First-principles data

C16H28CuN2O2 [C2/c] (-2.25% biaxial strain in the (100) plane, other dimensions held) was studied in r2SCAN+D4, where its largest single-site spin moment (m_max) equals 0.614 μB.
AgAu7CuSn2 [Cm, No. 8] (ε_[100] = -0.75%, uniaxial) was studied in HSEsol, where its near-Fermi-level density of states (DOS, window half-width ≈ 0.4 eV) equals 0.270 states/eV per atom.
BaAl2HfO6 [P4/mmm, No. 123] was studied in r²SCAN, where its mh* (harmonic average over directions) equals 2.015 m0.
L21 TaCo2Al (ε_biax = +2% in the (110) plane, all other strains zero) was studied in vdW-DF-cx, where its computed bandgap equals 0.00 eV.
N [C2/c, No. 15] (at 2 gigapascals) was studied in HSE06+D3, where its effective mass of electrons equals 1.49 m0.
Within r²SCAN, Ta2Si [I4/mcm, No. 140] (ε_[100] = -1.6%, uniaxial) is found to have a mean atomic volume of 15.9 Å3/atom.
Within DFT-LDA, AgScPt2Ga2 [P-3m1] is found to have a computed bandgap of 0.00 eV.
LiSr2AgP2 [Amm2] was studied in r²SCAN, where its mean atomic volume equals 22.8 Å3/atom.
Within HSE06@PBE, Zn2CdO3 [Cmc21, No. 36] is found to have a computed bandgap of 1.87 eV.
YCo2P2 [P4/nmm] was studied in PET-OMat-S (machine-learned potential) (remark: without LO-TO splitting), where its ω_max(Γ) equals 404 cm⁻¹.
Mg2Zn3S4Se [I-4m2] was studied in PBE0, where its computed direct band gap equals 4.239 eV.
Within PBEsol+DMFT, MoCo3 [I4/mmm, No. 139] is found to have a largest persistent d-electron local moment in the paramagnet of 0.506 μB, a maximum instantaneous local moment of a d shell of 1.765 μB and a quasiparticle mass enhancement of 1.675.
Within rev-vdW-DF2, PbLi4P2 [Cmmm, No. 65] is found to have a mean atomic volume of 18.2 Å3/atom.
Within HSEsol, Sc2Rh4TlAl [P4/mmm, No. 123] is found to have an incompressibility of 185 GPa.
Within SevenNet-l3i5+D3(BJ) (machine-learned potential), Na5FCl4 [I4/mmm, No. 139] (remark: without LO-TO splitting) is found to have an ω_max(Γ) of 245 cm⁻¹.
Lu2BiO2 [I4/mmm, No. 139] was studied in HSE, where its near-Fermi-level density of states (DOS, window half-width ≈ 0.2 eV) equals 0.087 states/eV per atom.
Within PET-OMat-S (machine-learned potential), CoNi3Cu2 [P-3m1, No. 164] is found to have an incompressibility of 177 GPa.
Within EAM (force field), Pt3Cu4 [R3m] is found to have an incompressibility of 166 GPa.
In the lab, unstrained InP (F-43m) shows a volume of 25.03 Å³/atom (diffraction). rock-salt InP (-1.5% equibiaxial strain in (001)) was studied in GFN1-xTB (tight binding), where its mean atomic volume equals 19.5 Å3/atom.
CsGdSe2 [P63/mmc, No. 194] (in the unit cell of CsGdS2) was studied in GGA-PBEsol, where its computed bandgap equals 1.25 eV.
Within GGA-PBEsol, CoAu3 [Pm-3m, No. 221] (remark: not the ground state) is found to have an elastic modulus C44 of 22.64 GPa, a largest single-site spin moment (m_max) of 1.754 μB and a Poisson's ratio (Hill) of 0.467.
Within GW (G0W0 from HSE06), Ba4Zn2PNAs2 [Pm, No. 6] (-0.5% equibiaxial strain in (001)) is found to have a computed direct band gap of 1.317 eV.
La4PtO8 [Cmmm, No. 65] was studied in GGA-PBEsol, where its mean atomic volume equals 14.1 Å3/atom.
Within GGA-PBEsol, LiNi5 [Cmmm, No. 65] is found to have a formation enthalpy of 0.04 eV/atom.